Simulation summary

compound; space group; case; method; volume [Å³ per atom]; experiment
YScN2; P3m1; -; GGA-PBEsol; 12.7; -
ZrPtS₄; No. 10; -; PBE+D3(BJ); 19.7; -
BaAlGeH; P3m1; -0.75% uniaxial strain along [0001]; DFT-LDA; 20.0; unstrained BaAlGeH (P3m1): volume 21.32 Å³/atom (300 K, diffraction)
Pb₂TiSnO₆; No. 25; biaxial ε∥ = +1.5%, (001) plane; GGA-PBEsol; 13.3; -
Mg₄Zn₃O₇; No. 8; -; GGA-PBEsol; 9.5; -
KSn₂Br₅; No. 140; -; GGA-PBE; 33.7; -
GeBi₂S₂Te₂; No. 160; under 1.5 GPa; rVV10; 28.0; -
ordered Sn₀.₂₅Ge₀.₂₅Si₀.₅O₂; No. 5; -; GGA-PBE; 16.2; -
Ce; No. 194; -; DFT-LDA; 22.4; Ce (Fm-3m): volume 34.37 Å³/atom (diffraction)
YAgSeTe; R3m; -; PBE+D3(BJ); 25.5; -
BaSrHfSnO6; P4/nmm; -; SevenNet-0 (machine-learned potential); 14.4; -
YSc₂AlN₄; No. 139; -2.4% [001] uniaxial strain; GGA-PBE; 11.6; -
ordered Ga₀.₅Al₀.₅P₀.₂₅As₀.₇₅; No. 115; -; GFN1-xTB (tight binding); 22.6; -
PbSnBr4; P4/nmm; -; rVV10; 31.2; -
InAl₂P₂As; No. 156; -; optB88-vdW; 23.4; -
InGaNAs; No. 156; -; GGA-PBEsol; 18.8; -
InS; No. 12; -; optB88-vdW; 24.4; InS (Pnnm): volume 23.29 Å³/atom (diffraction)
AlGaO3; R3c; -; GGA-PBEsol; 9.1; -
Ga2Al2AsSb3; P-4m2; -; GGA-PBE; 28.7; -
Cd2SSe; P3m1; P3m1 order with 50% unlike pairs; Stillinger-Weber (force field); 26.2; -
Ba2ZrTiO6; P4/mmm; at 8 GPa; GGA-PBE; 13.6; -
ordered Hg₀.₅Zn₀.₅Se; No. 156; under 1 GPa; LAK; 26.9; -
Ca3MnO4; Pm-3m; -; GGA-PBEsol; 12.8; -
MnCoNi6; P4/mmm; -1% uniaxial strain along [110]; PET-OMat-S (machine-learned potential); 11.0; -
Cu₂TlTe₂; No. 139; biaxial ε∥ = +0.5%, (001) plane; GGA-PBE; 25.6; -
SnSiO4; Cmmm; -; GGA-PBE; 10.2; -
In₅Bi₃; No. 140; under 4 GPa; r²SCAN; 26.8; -
GeBi3SbSe7; P3m1; -; optB88-vdW; 28.1; -
ordered Ge₀.₅Sn₀.₅ZrO₄; No. 38; -; MACE-MPA-0 (machine-learned potential); 11.5; -
Y₂GaSn₂As; No. 38; -0.8% [100] uniaxial strain; GGA-PBE; 24.1; -
ZrGeO₄; No. 65; +2% [100] uniaxial strain; DFT-LDA; 10.9; unstrained ZrGeO4 (I41/a): volume 10.41 Å³/atom (diffraction)
Mn; No. 225; under 6 GPa; MEAM (force field); 12.0; Mn (I-43m) at ambient pressure: volume 12.21 Å³/atom (298 K, diffraction)